Compound & Space group & System & Theory & Remark & Result & experiment \\
\hline
LiAlI4 & - & sheet & GGA-PBEsol & - & computed minimum direct band gap 1.905 eV & - \\
GaAlO3 & Cm & +4.5% uniaxial strain along [100] & GGA-PBE & - & maximum distance from Al to its first-shell neighbors 2.076 Å; strain averaged over the two transverse directions -1.224 % & - \\
Pd$_{4}$GeSi$_{3}$ & No. 146 & - & GGA-PBE & - & mass density 8.075 g cm⁻³; mean distance to the closest neighbouring atom 2.571 Å; cell length a 6.873 Å; unit cell dimension c 8.786 Å; mean distance between the palladium site and the 13 closest atoms 2.831 Å & - \\
MgSnN2 & I-42d & - & PET-OMAD-S+D3(BJ) (machine-learned potential) & - & Voigt–Reuss–Hill shear modulus 58.76 GPa; VRH-averaged elastic modulus E 153.6 GPa; C$_{11}$ 173.6 GPa; C$_{12}$ 107.2 GPa; C$_{13}$ 112.7 GPa; C$_{33}$ 180.3 GPa & - \\
AuCuFe$_{2}$Sb$_{2}$ & No. 115 & - & GGA-PBE & - & mass density 9.969 g cm⁻³; mean distance to the closest neighbouring atom 2.681 Å; cell length a 3.706 Å; unit cell dimension c 7.466 Å; mean distance between the antimony site and the 5 closest atoms 2.743 Å & - \\
PtIrSi & No. 216 & - & MACE-MPA-0 (machine-learned potential) & - & lowest Γ-point phonon frequency excluding acoustic modes (imaginary reported as negative) 177.4 1/cm & - \\
Zn$_{4}$S$_{3}$Te & No. 8 & - & Stillinger-Weber (force field) & - & Voigt–Reuss–Hill shear modulus 33.50 GPa; VRH-averaged elastic modulus E 88.94 GPa; Poisson's ratio (Hill) 0.328; longitudinal wave speed c$_{L}$ in a polycrystal 5.366 km s⁻¹; aggregate shear-wave velocity V$_{S}$ 2.717 km s⁻¹; Θ$_{D}$ (elastic) 322.6 K & - \\
VReS4 (vanadium rhenium sulfide) & - & nanosheet, +4.5% uniaxial strain along a shortest lattice vector & r²SCAN & - & computed E$_{g}$ 0.80 eV & - \\
HgLa$_{2}$GeO$_{6}$ & #123 & - & MACE-MPA-0 (machine-learned potential) & - & V/N 13.8 Å^3/atom & - \\
Mo$_{2}$S$_{3}$Se & - & isolated sheet & GFN1-xTB (tight binding) & - & hole effective mass m$_{h}$* harmonically averaged over directions 1.310 m_e & - \\
3C-Ag & - & at 9 GPa & CHGNet 0.3.0 (machine-learned potential) & - & V/N 16.6 Å^3/atom & Ag (Fm-3m) at ambient pressure: volume = 17.05 Å³/atom (293 K, diffraction) \\
RuMnO$_{4}$ & No. 65 & - & rSCAN & doubtful & electronic DOS in a window of about ±0.2 eV centered on the Fermi energy 0.281 states/eV per atom; spin polarization near the Fermi level 68.64 %; highest spin magnetic moment among all atomic sites 2.826 μ_B & - \\
MnZrO$_{3}$ & No. 148 & - & rev-vdW-DF2+U & - & computed minimum direct band gap 3.562 eV & - \\
SnSi$_{3}$CGe$_{3}$ & No. 160 & - & PET-OMat-S (machine-learned potential) & - & C$_{44}$ 38.93 GPa; Poisson's ratio (Hill) 0.255; Vickers hardness predicted by an empirical model 6.917 GPa; longitudinal wave speed c$_{L}$ in a polycrystal 5.579 km s⁻¹; aggregate shear-wave velocity V$_{S}$ 3.199 km s⁻¹; Θ$_{D}$ (elastic) 389.3 K & - \\
NiAl$_{2}$ & No. 71 & -1.6% biaxial strain in the (001) plane & GGA-PBE & without LO-TO splitting & top zone-centre optical mode 434 1/cm & - \\
SiGe$_{3}$C$_{4}$ & No. 215 & - & GGA-PBEsol & - & cell length a 4.512 Å; mass density 5.316 g cm⁻³; mean distance to the closest neighbouring atom 1.928 Å; shortest C–neighbor distance in the first coordination shell 1.901 Å; maximum distance from C to its first-shell neighbors 1.972 Å & - \\
Ta$_{2}$Ga & No. 194 & - & GGA-PBE & - & cell length a 4.640 Å; unit cell dimension c 5.489 Å; mass density 14.01 g cm⁻³; mean distance to the closest neighbouring atom 2.701 Å & - \\
Cd$_{4}$PTe$_{2}$Br & No. 25 & +2.4% uniaxial strain along [100], other dimensions held & PW91 & - & hole effective mass m$_{h}$* harmonically averaged over directions 0.344 m_e; E(ε) − E(0) 3.513 meV per atom; uniaxial stress (tension positive) 1.361 GPa & - \\
PbSiC$_{2}$ & No. 156 & - & DFT-LDA & - & computed E$_{g}$ 0.76 eV & - \\
ZrGe & No. 225 & - & GGA-PBE & - & formation energy -0.76 eV atom⁻¹ & - \\
rhombohedral BiFeO$_{3}$ & - & at 8 GPa & MACE-MPA-0 (machine-learned potential) & - & V/N 12.2 Å^3/atom & BiFeO3 (R3c) at ambient pressure: volume = 12.36 Å³/atom (296 K, diffraction) \\
alpha-MoB & - & -1.2% biaxial strain in the (110) plane & DFT-LDA & - & cell length a 3.081 Å; unit cell dimension c 16.63 Å; mass density 8.985 g cm⁻³; mean distance to the closest neighbouring atom 2.054 Å; shortest B–neighbor distance in the first coordination shell 1.841 Å; maximum distance from B to its first-shell neighbors 1.841 Å & unstrained MoB (MoB type, I41/amd): a = 3.11 Å; unstrained MoB (α, tetragonal, I41/amd): density = 8.77 g/cm³ (theoretical density) \\
Ta$_{2}$Nb$_{3}$VN$_{6}$ & No. 156 & P3m1 order with 5% unlike pairs & r²SCAN & - & V/N 10.5 Å^3/atom & - \\
AuLi2AsTe4 & P-42m & -0.8% biaxial strain in the (110) plane & GGA-PBEsol & - & V/N 29.5 Å^3/atom & - \\